Simulation summary

- Mg4Hg3Ga in P4/mmm, #123: DFT (r2SCAN) rigidity modulus 14 GPa, elastic modulus (E) 40 GPa
- Mg3MnTe4 in P-4m2, #115: r2SCAN+rVV10 B0 40 GPa
- Fe5Ni7 in C2/m: r2SCAN+rVV10 magnetic moment per atom 1.59 μB/atom
- Cu3TaTe2Se2 in Cmm2, #35: hybrid DFT (HSE06) computed energy gap 1.82 eV
- Zr2CuGa3 in Cm, #8, (31-2) face: r2SCAN+rVV10 surface energy γ 1.91 J/m²
- YTa3N6 in P21/m, interstitial F: DFT (r2SCAN) (remark: may include the filling of a band, with the framework broken) binding energy for single-F insertion 1.52 eV
- Sc3InS6 in C2/c, #15: DFT (r2SCAN) enthalpy of formation -1.80 eV per atom
- Ba7RhTa16O48 in C2/m, #12: r2SCANh enthalpy of formation -3.15 eV per atom
- ordered Hg0.25Cd0.75S in P-43m, #215: a search for surface states (r2SCAN+rVV10) (remark: may differ on a face or cut of like energy) computed intrusion of empty surface bands into the bulk gap 0.00 eV, computed extent of occupied surface states into the band gap 0.00 eV, computed energy range of the band gap covered by surface states 0.00 eV
- BiSbTe3 in R3m: the study of doping limits (r2SCAN+rVV10, against HSE06's band edges) n-type Fermi-level pinning position below the conduction band edge 0.17 eV, p-type Fermi-level pinning energy above the valence-band maximum -0.22 eV
- NaScTiO4 in Pmc21, #26, start: r²SCAN: GW (G0W0@r2SCAN) computed energy gap 4.71 eV
- ordered Hf0.75Zr0.25N in P63/mmc, #194, interstitial C (C(i)): DFT (r2SCAN) (remark: with one N atom pushed out of its site) binding energy for single-C insertion -3.61 eV, relaxation volume of one C interstitial 10.7 Å^3
- LaNbO4 in P21/c: hybrid DFT (HSE06) computed energy gap 4.93 eV [observed: LaNbO4 (monoclinic fergusonite, C2/c): band gap 4.35 eV (powder, UV-vis diffuse reflectance)]
- Ag2CdSiS4 in I-4, #82: r2SCAN+rVV10 proportion of the equilibrium crystal habit covered by {001} faces 0.0 %
- YWN3 in C2/c, #15: a fit to the RPA's screening (on r2SCAN's bands) range-separation parameter μ 1.35 Å⁻¹
- Cd2CoBr6 in P-31m: r2SCAN+rVV10 computed smallest direct band-gap energy Eg,dir 1.64 eV